| crystal | symmetry | case | method | result | experiment |
|---|---|---|---|---|---|
| tetragonal Pb4Sn4S4TeSe3 | #139 | - | LDA | formation energy from the elements -0.48 eV atom⁻¹ | - |
| monoclinic ordered Mg0.6Zn0.4O | #12 | - | SevenNet-l3i5 (machine-learned potential) | formation energy from the elements -2.15 eV atom⁻¹ | - |
| orthorhombic Li2PdO2 | #71 | (010) facet, 5.7 Å thick layer | PBE | average distance from each atom to its closest neighbor 1.941 angstrom; film thickness t from the outermost nuclear positions 3.875 angstrom; minimum distance between any two atoms 1.899 angstrom | - |
| zinc-blende ZnTe | - | (110) facet, 13.1 Å thick layer | LDA | electron affinity (EA) 4.02 eV | ZnTe (F-43m): electron affinity 3.53 eV |
| stannite-type Cu2ZnSnS4 | - | antimony substitutional on tin, sublattice concentration 1/4 | PBEsol | a-axis length 5.398 angstrom; c lattice constant 10.78 angstrom; ⟨d_NN⟩ (dopant site, 4-fold coordination) 2.537 angstrom; volume change per atom 0.656 % | - |
| hcp Al | #194 | - | PBEsol | density of states N(E) averaged over approximately E_F ± 0.2 eV 0.413 states/eV per atom; average Fermi velocity 15.21 10⁵ m/s | - |
| hexagonal Mn2BiAs | #187 | (11-20) facet, 7.6 Å thick layer | WC | work function Φ 4.28 eV | - |
| NaTl-type LiCd | Fd-3m | - | PBEsol | density of states N(E) averaged over approximately E_F ± 0.2 eV 0.324 states/eV per atom; average Fermi velocity 10.41 10⁵ m/s | - |